Computed values

| Formula | Symmetry | Case | Functional | Remark | Result | observed |
|---|---|---|---|---|---|---|
| ordered In₀.₂Ga₀.₈N | Cm, #8 | aluminum on the gallium site (AlGa) (site 3 of 4), sublattice concentration 1/12 | r2SCAN | - | lattice parameter a 10.76 Å; lattice constant b 3.234 Å; lattice parameter c 7.954 Å; ⟨d⟩ from the doped site to its 4 NNs 1.902 Å; change in average atomic volume -0.595 % | - |
| Ge4 Ir1 | P3₁21, #152 | chromium on the germanium site (CrGe) (site 1 of 3), sublattice concentration 1/24 | r2SCAN | - | lattice parameter a 6.219 Å; lattice parameter c 7.801 Å; ⟨d⟩ from the doped site to its 9 NNs 2.759 Å; change in average atomic volume -0.322 % | - |
| TiTaSi | P31m | - | r2SCAN | - | lattice parameter a 6.767 Å; lattice parameter c 3.549 Å | - |
| Au1 K5 O2 Te1 | P4/mmm, #123 | magnesium on the gold site (MgAu), sublattice concentration 1/4 | r2SCAN | - | lattice parameter a 5.394 Å; lattice parameter c 9.273 Å; ⟨d⟩ from the doped site to its 2 NNs 1.850 Å; change in average atomic volume 0.905 % | - |
| Cs1 Se8 Ti5 | C2/m, #12 | bromine on the selenium site (BrSe) (site 3 of 4), sublattice concentration 1/16 | r2SCAN | - | lattice parameter a 19.17 Å; lattice constant b 3.662 Å; lattice parameter c 9.293 Å; ⟨d⟩ from the doped site to its 3 NNs 2.730 Å; change in average atomic volume 0.871 % | - |
| La4SbP2Se | P2/m | As substituting for P (site 1 of 2), 1 in 8 | r2SCAN | - | lattice parameter a 7.573 Å; lattice constant b 4.379 Å; lattice parameter c 7.654 Å; ⟨d⟩ from the doped site to its 6 NNs 3.080 Å; change in average atomic volume 0.399 % | - |
| post-perovskite MgGeO3 | Cmcm | Sr substituting for Mg, 1 in 6 | HSE06 | - | lattice parameter a 2.856 Å; lattice constant b 9.559 Å; lattice parameter c 7.006 Å; ⟨d⟩ from the doped site to its 8 NNs 2.394 Å; change in average atomic volume 5.472 % | - |
| B20 chromium monogermanide | P2₁3, #198 | - | PBEsol | - | lattice parameter a 4.700 Å; theoretical density 7.971 g cm⁻³; average nearest-neighbor distance 2.379 Å; shortest nearest-neighbor distance 2.379 Å | a = 4.798 Å |
| Ca1 Ga2 Sn1 | Pnma, #62 | bismuth on the tin site (BiSn), sublattice concentration 1/8 | r2SCAN | - | lattice parameter a 7.231 Å; lattice constant b 4.662 Å; lattice parameter c 11.33 Å; ⟨d⟩ from the doped site to its 5 NNs 2.924 Å; change in average atomic volume 0.985 % | - |
| Br1 Ca1 I2 Rb1 | P2₁/m, #11 | - | HSE06 | - | lattice parameter a 9.502 Å; lattice constant b 4.710 Å; lattice parameter c 9.942 Å; theoretical density 3.479 g cm⁻³; average nearest-neighbor distance 3.059 Å; ∠(a, c) of the conventional cell 99.85 deg | - |
| Cs15KCd8Pb8 | Cm | - | HSE06 | - | lattice parameter a 18.00 Å; lattice constant b 14.23 Å; lattice parameter c 12.15 Å | - |
| Cs2CaCl2I2 | I4/mmm | - | HSE06 | - | lattice parameter a 5.512 Å; lattice parameter c 19.36 Å; theoretical density 3.560 g cm⁻³; average nearest-neighbor distance 3.160 Å; nearest-neighbor distance averaged over I atoms 3.145 Å | - |
| InSb-IV | Cmcm | Mg substituting for In (site 1 of 2), 1 in 12 | PBEsol | - | lattice parameter a 6.016 Å; lattice constant b 6.152 Å; lattice parameter c 17.47 Å; ⟨d⟩ from the doped site to its 8 NNs 3.161 Å; change in average atomic volume -1.123 % | - |
| In1 Ni3 S2 Sn1 | R3̄m, #166 | zinc on the indium site (ZnIn), sublattice concentration 1/4 | r2SCAN | - | lattice parameter a 5.373 Å; lattice parameter c 13.27 Å; ⟨d⟩ from the doped site to its 6 NNs 2.661 Å; change in average atomic volume -1.427 % | - |
| Zn25Cd2 | C2/m | close pair | r2SCAN | - | lattice parameter a 13.60 Å; lattice constant b 7.864 Å; lattice parameter c 9.755 Å; minimum distance between the two cadmium atoms 2.703 Å | - |
| Rh2InSi | P4/mmm | Ag substituting for In, 1 in 8 | r2SCAN | - | lattice parameter a 2.889 Å; lattice parameter c 6.982 Å; ⟨d⟩ from the doped site to its 12 NNs 2.895 Å; change in average atomic volume -0.587 % | - |
| Hf1 Se6 Zr2 | P3̄1m, #162 | tin on the zirconium site (SnZr), sublattice concentration 1/6 | r²SCAN+D3(BJ) | - | lattice parameter a 6.549 Å; lattice parameter c 6.196 Å; ⟨d⟩ from the doped site to its 6 NNs 2.711 Å; change in average atomic volume 0.743 % | - |
| A15 V3Pd | Pm-3n | Mn substituting for Pd, 1 in 8 | r2SCAN | - | lattice parameter a 4.763 Å; ⟨d⟩ from the doped site to its 12 NNs 2.593 Å; change in average atomic volume -1.118 % | - |
| 3R-LaCuO₂ | - | - | PBEsol | - | lattice parameter a 3.824 Å; lattice parameter c 16.76 Å | a = 3.833, c = 17.092 Å (delafossite) |
| Ga10 Pd1 Sr2 | I4/mmm, #139 | potassium on the strontium site (KSr), sublattice concentration 1/4 | r2SCAN | - | lattice parameter a 4.387 Å; lattice parameter c 27.03 Å; ⟨d⟩ from the doped site to its 16 NNs 3.411 Å; change in average atomic volume 0.314 % | - |
| A-gadolinia | - | - | PBEsol | - | lattice parameter a 3.702 Å; lattice parameter c 5.835 Å; theoretical density 8.691 g cm⁻³; average nearest-neighbor distance 2.297 Å; shortest nearest-neighbor distance 2.227 Å | Gd2O3 (Ia-3): density = 7.407 g/cm³ (291 K, pycnometry) |
| Al4 Cu1 In1 O8 | F4̄3m, #216 | - | r2SCAN | - | lattice parameter a 8.217 Å | - |
| Au3 Nb1 Zr4 | P4/mmm, #123 | scandium on the niobium site (ScNb), sublattice concentration 1/4 | r2SCAN | - | lattice parameter a 3.368 Å; lattice parameter c 14.20 Å; ⟨d⟩ from the doped site to its 8 NNs 3.020 Å; change in average atomic volume 0.877 % | - |
| Ca1 P1 Pd1 | Pmc2₁, #26 | - | r2SCAN | - | lattice parameter a 4.287 Å; lattice constant b 8.371 Å; lattice parameter c 6.624 Å; theoretical density 4.959 g cm⁻³; average nearest-neighbor distance 2.546 Å; avg. distance from Ca to its 10 NNs 3.093 Å | - |
| Ruddlesden-Popper strontium orthotitanate | I4/mmm, #139 | selenium on the oxygen site (SeO) (next to 1 Ti), Se doping level: 12.5% | HSE06 | - | lattice parameter a 3.859 Å; lattice parameter c 16.52 Å; mean separation between the doped site and its nearest neighbour (NN) 3.032 Å; change in average atomic volume 30.15 % | - |
| As1 Ga4 In1 P4 | Cm, #8 | zinc on the gallium site (ZnGa) (site 3 of 4), sublattice concentration 1/12 | r2SCAN | - | lattice parameter a 13.08 Å; lattice constant b 3.926 Å; lattice parameter c 9.672 Å; ⟨d⟩ from the doped site to its 4 NNs 2.371 Å; change in average atomic volume -0.251 % | - |
| Al2 Fe1 Ru1 | Fm3̄m, #225 | silicon on the aluminum site (SiAl), sublattice concentration 1/16 | r2SCAN | doubtful: the cells may differ in a second way, such as a distortion that only some of them made, so their differences needn't come from the stated change | lattice parameter a 5.880 Å; ⟨d⟩ from the doped site to its 8 NNs 2.453 Å; change in average atomic volume 0.478 % | - |
| Nb1 O5 V1 | Pnma, #62 | magnesium on the vanadium site (Mg_V), sublattice concentration 1/4 | r2SCAN | - | lattice parameter a 12.11 Å; lattice constant b 5.582 Å; lattice parameter c 7.094 Å; ⟨d⟩ from the doped site to its 4 NNs 1.932 Å; change in average atomic volume 3.827 % | - |
| Cu1 K1 Se3 Zr1 | Cmcm, #63 | arsenic on the selenium site (AsSe) (3-fold site), sublattice concentration 1/18 | r2SCAN | - | lattice parameter a 3.875 Å; lattice constant b 14.80 Å; lattice parameter c 10.22 Å; ⟨d⟩ from the doped site to its 3 NNs 2.551 Å; change in average atomic volume 0.239 % | - |
| Al1 N1 Ti2 | P6₃/mmc, #194 | - | r2SCAN | - | lattice parameter a 2.976 Å; lattice parameter c 13.63 Å | a = 2.989, c = 13.614 Å (powder) |
| spinel CdIn2O4 | Fd-3m | - | r2SCAN | - | lattice parameter a 9.201 Å | a = 9.167 Å (spinel) |
| Ni2In-type MnCoGe | - | bismuth on the manganese site (BiMn), sublattice concentration 1/12 | r2SCAN | - | lattice parameter a 4.056 Å; lattice parameter c 5.655 Å; change in average atomic volume 5.579 % | - |